Computed values

[DD-RSH-CAM] As3K2 (Fmmm), Rb substitutional on K (8-fold site), on 1 of 12 sublattice sites: computed widest DOS gap near the Fermi level E_F = 1.259 eV, computed highest occupied to lowest unoccupied eigenvalue gap = 1.259 eV
[r²SCAN] Cd3Hg3MgS7 (P1), Al substitutional on Cd (site 1 of 3), on 1 of 6 sublattice sites: computed widest DOS gap near the Fermi level E_F = 0.835 eV, computed highest occupied to lowest unoccupied eigenvalue gap = 0.000 eV
[M08-SO] keatite (silica) (P43212), Pd substitutional on Si (site 1 of 2), on 1 of 12 sublattice sites (remark: doubtful): computed widest DOS gap near the Fermi level E_F = 5.458 eV; vs measured: undoped SiO2 (phase not stated): band gap 9.0 eV (indirect)
[r²SCAN] In2Ga3Al3Sb8 (P1), neutral Ga-on-In antisite (site 1 of 2), 32-atom cell: computed widest DOS gap near the Fermi level E_F = 0.471 eV, computed highest occupied to lowest unoccupied eigenvalue gap = 0.471 eV
[LDA] FHK2 (P4/mmm): computed widest DOS gap near the Fermi level E_F = 3.571 eV, computed highest occupied to lowest unoccupied eigenvalue gap = 3.571 eV
[LDA] AlIn4N6Sc (P3m1), Zn substitutional on In (site 3 of 4), on 1 of 16 sublattice sites: computed widest DOS gap near the Fermi level E_F = 0.562 eV, computed highest occupied to lowest unoccupied eigenvalue gap = 0.000 eV
[B1WC] BaO4SnSr (Cmcm), Ag substitutional on Sr, on 1 of 6 sublattice sites: computed widest DOS gap near the Fermi level E_F = 2.856 eV, computed highest occupied to lowest unoccupied eigenvalue gap = 0.792 eV, total magnetic moment per cell = 1 μB, largest local spin magnetic moment μ_spin = 0.252 μB
[PBEsol0+SOC] tantalum pentoxide (Ta2O5) (Cmmm), Se substitutional on O (site 3 of 3), on 1 of 30 sublattice sites: computed widest DOS gap near the Fermi level E_F = 3.094 eV, computed highest occupied to lowest unoccupied eigenvalue gap = 3.094 eV; vs measured: undoped Ta2O5 (phase not stated): band gap 4.2 eV (300 K)
[B3LYP] NaCdVO4 (Cmcm): computed widest DOS gap near the Fermi level E_F = 5.041 eV, computed highest occupied to lowest unoccupied eigenvalue gap = 5.041 eV
[HSE] LuSi2NbO8 (I-4): computed widest DOS gap near the Fermi level E_F = 4.263 eV, computed highest occupied to lowest unoccupied eigenvalue gap = 4.263 eV
[HSE] Ba7OSb4 (C2/m), neutral Sb vacancy (7-fold site), 36-site supercell: computed widest DOS gap near the Fermi level E_F = 0.644 eV, total magnetic moment per cell = 1 μB, largest local spin magnetic moment μ_spin = 0.014 μB
[r2SCANh] Sc2IrBiO8 (Cmmm), neutral Ir-on-Sc antisite, 24-atom cell (remark: not the ground state; doubtful: the moment doesn't fit the electron count, so bands are partly filled on this k-mesh): computed widest DOS gap near the Fermi level E_F = 0.352 eV, computed highest occupied to lowest unoccupied eigenvalue gap = 0.000 eV, total magnetic moment per cell = 1.5 μB, largest local spin magnetic moment μ_spin = 1.059 μB
[HSE] Ba2LaRuO6 (P-1) (remark: not the ground state): computed widest DOS gap near the Fermi level E_F = 2.229 eV, computed highest occupied to lowest unoccupied eigenvalue gap = 2.229 eV, largest local spin magnetic moment μ_spin = 1.904 μB; vs measured: ordered moment 1.96 μB (powder, for Ru, neutron diffraction)
[HSE] Cd6STe6Zn (P1), Al substitutional on Cd (site 3 of 6), on 1 of 12 sublattice sites: computed widest DOS gap near the Fermi level E_F = 1.384 eV, computed highest occupied to lowest unoccupied eigenvalue gap = 0.000 eV
[HSE06+D3(BJ)] Bi2Ca2Se5 (P-3m1), Lu substitutional on Ca, on 1 of 8 sublattice sites: computed widest DOS gap near the Fermi level E_F = 1.060 eV, computed highest occupied to lowest unoccupied eigenvalue gap = 0.000 eV
[HSE] alpha-H2O4U: computed widest DOS gap near the Fermi level E_F = 3.811 eV, computed highest occupied to lowest unoccupied eigenvalue gap = 3.811 eV
[EV93] Cd4SSeTe2 (I-42m), As substituting for Se, 1 in 4: computed widest DOS gap near the Fermi level E_F = 0.829 eV, computed highest occupied to lowest unoccupied eigenvalue gap = 0.000 eV
[GW (G0W0 from r2SCAN)] Al2PSb (I-42d), Sn substituting for Sb, 1 in 16: computed widest DOS gap near the Fermi level E_F = 0.932 eV
[HSE] Ag2CO3 (P21/m), Mg substituting for Ag, 1 in 12: computed widest DOS gap near the Fermi level E_F = 1.646 eV, computed highest occupied to lowest unoccupied eigenvalue gap = 0.000 eV; vs measured: undoped Ag2CO3 (monoclinic, P21/m): band gap 2.5 eV
[HSE] C2HgIKN2 (Cmcm), Al substitutional on Hg, on 1 of 6 sublattice sites: computed widest DOS gap near the Fermi level E_F = 3.247 eV, computed highest occupied to lowest unoccupied eigenvalue gap = 0.000 eV
[DD-r2SCANH] Cd6SSe2Te3 (C222), Sb substitutional on Se, on 1 of 4 sublattice sites: computed widest DOS gap near the Fermi level E_F = 0.283 eV, computed highest occupied to lowest unoccupied eigenvalue gap = 0.000 eV, largest local spin magnetic moment μ_spin = 0.330 μB
[PBEsol+D3] rubidium hexachlorotellurate (Rb2TeCl6) (I4/m): computed widest DOS gap near the Fermi level E_F = 2.452 eV, computed highest occupied to lowest unoccupied eigenvalue gap = 2.452 eV; vs measured: Rb2TeCl6 (Fm-3m): optical gap 2.38 eV (300 K, diffuse reflectance)
[HSE] Sc2In2GaN5 (R3m): computed widest DOS gap near the Fermi level E_F = 2.978 eV, computed highest occupied to lowest unoccupied eigenvalue gap = 2.978 eV
[HISS] MgCdTe2 (R3m), Bi substituting for Mg (site 1 of 2), 1 in 8: computed widest DOS gap near the Fermi level E_F = 1.141 eV, computed highest occupied to lowest unoccupied eigenvalue gap = 1.141 eV, total magnetic moment per cell = 1 μB, largest local spin magnetic moment μ_spin = 0.432 μB
[HSE] AgAlHg2Te4 (I-42m), Zn substitutional on Hg, on 1 of 8 sublattice sites: computed widest DOS gap near the Fermi level E_F = 1.035 eV, computed highest occupied to lowest unoccupied eigenvalue gap = 1.035 eV
[PBE0] CsLiHgTe2 (I-4m2), Mn substituting for Li, 1 in 5 (remark: doubtful: the moment doesn't fit the electron count, so bands are partly filled on this k-mesh): computed widest DOS gap near the Fermi level E_F = 1.348 eV, computed highest occupied to lowest unoccupied eigenvalue gap = 0.000 eV, total magnetic moment per cell = 4.75 μB, largest local spin magnetic moment μ_spin = 4.471 μB
[GGA-PBEsol] Cd5S2Se4Zn (Cm), neutral Zn interstitial, 36-site supercell: computed widest DOS gap near the Fermi level E_F = 0.252 eV, computed highest occupied to lowest unoccupied eigenvalue gap = 0.000 eV
[HSE] Mg3Zn5S5Se3 (P3m1): computed widest DOS gap near the Fermi level E_F = 2.588 eV, computed highest occupied to lowest unoccupied eigenvalue gap = 2.588 eV
[r²SCAN] Cl6MnNi (P-31m), neutral H interstitial, 24-site supercell: computed widest DOS gap near the Fermi level E_F = 0.588 eV, computed highest occupied to lowest unoccupied eigenvalue gap = 0.588 eV
[LDA] AlI4Tl (P21/c), neutral Al antisite on the Tl site, 24-site supercell: computed widest DOS gap near the Fermi level E_F = 2.926 eV, computed highest occupied to lowest unoccupied eigenvalue gap = 2.926 eV
[GGA-PBEsol] 6H-SiC (P63mc), Mo substituting for Si (site 3 of 3), 1 in 24 (remark: doubtful: the cell isn't fully relaxed): computed widest DOS gap near the Fermi level E_F = 1.208 eV, computed highest occupied to lowest unoccupied eigenvalue gap = 0.000 eV; vs measured: undoped SiC (6H, P63mc): band gap 3.02 eV (indirect)
[HSE] RbYIn2Cl6 (R3), neutral Y interstitial, 30-atom cell: computed widest DOS gap near the Fermi level E_F = 2.043 eV, computed highest occupied to lowest unoccupied eigenvalue gap = 0.883 eV, total magnetic moment per cell = 1 μB, largest local spin magnetic moment μ_spin = 0.255 μB